{"formula": "TiS3", "sg": "P21/m, No. 11", "xc": "DFT-HSE06", "computed minimum direct band gap [eV]": 1.08, "experiment": "band gap = 0.9 eV (77 K, photocurrent spectroscopy)"}
{"formula": "Ti5O9(OH)2", "sg": "C2, No. 5", "xc": "DFT-r2SCAN", "magnetization M [Bohr magnetons per atom]": 0.0}
{"formula": "LuPdAl", "sg": "P-62m, No. 189", "xc": "DFT-r2SCAN", "enthalpy of formation [eV/atom]": -0.9}
{"formula": "MnS", "sg": "P63/mmc, No. 194", "xc": "r²SCAN+rVV10", "conduction-band density of states effective mass [m_e]": 1.57, "minimum directional electron effective mass [m_e]": 0.53, "effective electron mass mn* in the direction of largest mass [m_e]": 1.21, "energy of the next band above the CBM at the same k-point, relative to the CBM [eV]": 1.75, "hole DOS mass [m_e]": 0.82, "effective hole mass mh* along the direction of smallest mass [m_e]": 0.39}
{"formula": "YB3O6", "sg": "Ibam, No. 72", "xc": "r²SCAN+rVV10", "enthalpy of formation [eV/atom]": -3.0}
{"formula": "Ba3W2O9", "sg": "R-3c, No. 167", "xc": "DFT-r2SCAN", "low-frequency dielectric constant": 18}
{"formula": "TlTaS2", "sg": "P63/mmc, No. 194", "xc": "DFT-r2SCAN", "width of the transparency window above the lowest plasmon [eV]": 0.00, "width of the spectral range with hyperbolic behavior [eV]": 0.31, "chroma C*": 10, "L*": 58, "a*": 9, "CIELAB yellow-blue coordinate b*": -4}
{"formula": "HfBe", "sg": "Cmcm, No. 63", "xc": "DFT-r2SCAN", "mean atomic volume [Å³ per atom]": 16}
{"formula": "ordered Rb0.5Na0.5F", "sg": "R-3m, No. 166", "xc": "the Wannier-Mott model (on r²SCAN's masses and permittivity)", "Wannier–Mott exciton Rydberg energy Ry* [eV]": 1.399, "Wannier exciton Bohr radius aX [Å]": 2.5}
{"formula": "NiRhH2", "sg": "R-3m, No. 166", "xc": "DFT-r2SCAN", "maximum phonon frequency ω_max at the Gamma point (no NAC) [cm⁻¹]": 862, "wavenumber of the softest optical phonon [cm⁻¹]": 66, "frequency of H vibrating in phase with its periodic images [cm⁻¹]": 500}
{"formula": "TbSc4S5", "sg": "I4/m, No. 87", "xc": "DFT-r2SCAN", "ρ [g/cm³]": 4.49, "formation energy with respect to competing phases [meV/atom]": 33, "electronic density of states at the Fermi level N(EF) [per eV per atom]": 0.48}
{"formula": "Pb3CdI8", "sg": "R-3m, No. 166", "xc": "r²SCAN, of the electrons alone", "birefringence Δn": 0.271, "optical index n": 2.343}
{"formula": "half-Heusler LiAlSi", "xc": "DFT-r2SCAN", "ρ [g/cm³]": 1.97, "formation energy with respect to competing phases [meV/atom]": 152, "cohesion energy [eV/atom]": 3.38}
{"formula": "LiAl2Se3I", "sg": "Cm", "xc": "r²SCAN+rVV10", "low-frequency dielectric constant": 7}
{"formula": "CaNbO2F3", "sg": "Cc, No. 9", "xc": "DFT-r2SCAN", "enthalpy of formation [eV/atom]": -3.6}
{"formula": "KCu2S4", "sg": "P-4m2, No. 115", "xc": "DFT-r2SCAN", "ρ [g/cm³]": 2.78, "formation energy with respect to competing phases [meV/atom]": 184, "cohesion energy [eV/atom]": 3.26, "electronic density of states at the Fermi level N(EF) [per eV per atom]": 0.51}
{"formula": "Ca2ReH6", "sg": "Fm-3m, No. 225", "xc": "DFT-r2SCAN", "μ_0M_s [T]": 0.00, "spin polarization ratio at the Fermi energy (absolute value) [%]": 0.0, "energy change from FM to the most stable non-FM ordering [meV per magnetic atom]": -7}
{"formula": "CaNiGeH", "sg": "P4/nmm, No. 129", "xc": "phonons alone in r²SCAN, at 300 K", "r2SCAN electron mean free path at room temperature [nm]": 6.9}
{"formula": "CuBe3", "sg": "I4/mmm", "xc": "PBEsol with the coupling to phonons", "γ [mJ/(mol K²)]": 2.09}
{"formula": "NbOBrCl", "sg": "C2, No. 5", "xc": "r²SCAN+rVV10", "computed band gap [eV]": 1.1}
{"formula": "SnBr2", "sg": "Pnna", "xc": "DFT-HSE06", "computed band gap [eV]": 2.9, "experiment": "SnBr2 (Pnma): band gap = 3.4 eV"}
{"formula": "PdBrF", "sg": "P2/c", "xc": "DFT-HSE06", "computed minimum direct band gap [eV]": 1.92}
{"formula": "Mg5Rh6As6", "sg": "Im-3m, No. 229", "xc": "PBEsol, quasi-harmonic to first order", "direction-averaged linear CTE at room temperature from PBEsol [×10⁻⁶ K⁻¹]": 11.0, "linear thermal expansivity α averaged from 300 K to 1000 K using the PBEsol functional [×10⁻⁶ K⁻¹]": 11.7, "GGA-PBEsol mean Grüneisen coefficient at room temperature": 1.61, "thermal pressure coefficient αK_T at room temperature (PBEsol) [MPa/K]": 3.90}
{"formula": "KNaS", "sg": "P4/nmm, No. 129", "xc": "DFT-r2SCAN", "magnetization M [Bohr magnetons per atom]": 0.0}